Simulation summary

PBEsol gives CuHf [Pm-3m, #221] (remark: without LO-TO splitting) a highest phonon wavenumber at q = 0 (without LO–TO splitting) of 149 cm^-1.
LAK gives Li2SnWO6 [R3] a formation energy from the elements of -2.30 eV atom⁻¹.
MACE-MPA-0 (machine-learned potential) predicts that ScBi2GaO6 [R-3] has an atomic volume of 13.4 Å^3/atom.
LDA predicts that SnGeSiS6 [Cc] has an atomic volume of 22.4 Å^3/atom.
PBE+D3(BJ) gives Ti2VSnSe8 [P-3m1, #164] (-1.2% biaxial strain in the (0001) plane) an atomic volume of 21.2 Å^3/atom.
r²SCAN gives sodium iodide [Fm-3m, #225] (-4.5% uniaxial strain along [111]) (remark: doubtful: differences from other cells or methods may come from unequal k-meshes, smearings or other settings) a lowest optical phonon frequency at Γ (imaginary shown as negative) of 115.8 cm^-1.
r2SCAN+D3(BJ) predicts that HgI2-type zinc(II) chloride has an atomic volume of 23.5 Å^3/atom. Measurements on ZnCl2 (P21/c) find a volume of 25.10 Å³/atom (diffraction).
r2SCAN+rVV10 gives a sheet of ordered GeS1.5Se0.5 a calculated minimum direct band gap of 0.641 eV.
PBEsol gives L12 ScPd3 [Pm-3m] an average DOS within approximately ±0.2 eV of the Fermi level of 0.660 states/eV per atom, an average vF of 3.672 10⁵ m/s, a Voigt–Reuss–Hill shear modulus of 71.55 GPa, a polycrystalline Young's modulus (Hill) of 188.6 GPa, a c11 of 232.3 GPa and a c12 of 143.2 GPa.
MACE-MPA-0 (machine-learned potential) gives NaAgGeO3 [Pmm2] a formation energy from the elements of -1.35 eV atom⁻¹.
SevenNet-0 (machine-learned potential) predicts that In2Ag4Cl5Br [P3m1] (+2% biaxial strain in the (10-10) plane) has a strain energy of 1.497 meV/atom and a ⟨σ∥⟩ (tension positive) of 0.384 GPa.
PBE gives HfVGe2 [R-3m, #166] an atomic volume of 17.9 Å^3/atom.
MACE-MPA-0 (machine-learned potential) gives Ag3In3SnSb [Pmm2] (+2.4% uniaxial strain along [010]) (remark: doubtful: it relaxed to a cell whose proportions differ from the given one's by over 8%) an atomic volume of 24.4 Å^3/atom.
WC predicts that ZrSF2 [P4/mmm, #123] has an atomic volume of 20.9 Å^3/atom.
GFN1-xTB (tight binding) gives ordered Ga0.8Al0.2As [Cm, #8] (+2% uniaxial strain along [010], other dimensions held) a strain energy of 2.690 meV/atom and an axial stress under uniaxial loading (tensile positive) of 1.836 GPa.
LDA predicts that ordered Ba0.5Sr0.5O [R-3m, #166] (R-3m order) has an atomic volume of 18.4 Å^3/atom.
PBEsol gives Ba2SrZr3O9 [P4/mmm, #123] (remark: doubtful: it includes the strain energy of another functional's geometry) a formation energy from the elements of -3.37 eV atom⁻¹.
r2SCAN+rVV10 predicts that Co2HfGa2 [I4/mmm] (remark: doubtful: it includes the strain energy of another functional's geometry) has a formation energy from the elements of -0.23 eV atom⁻¹.
PBE+U predicts that Sr2Fe2Zn5F18 [P-1] has a magnetic moment of 0.30 μB per atom.
PBE gives SnSiWO6 [R3, #146] an atomic volume of 13.3 Å^3/atom.
PBE gives Ru3Ga [P63/mmc, #194] a magnetic moment of 0.19 μB per atom.
HSE06@PBE predicts that MgZnSnGeO6 [R3, #146] (at 6 GPa) has a calculated minimum direct band gap of 4.609 eV.
PBE gives Sc2InAlN4 [Cmmm, #65] (-2% uniaxial strain along [100]) an atomic volume of 11.1 Å^3/atom.
PBEsol predicts that ordered Mg0.5Hg0.5S [R3m, #160] has an electron effective mass m* of 0.10 m0.